CaCl2 (P42/mnm): calculated and measured properties

Melting point: experiment: 1045 K (quoted from Patnaik); 1048 K (CRC Handbook value) | calculated: r²SCAN 989.2 K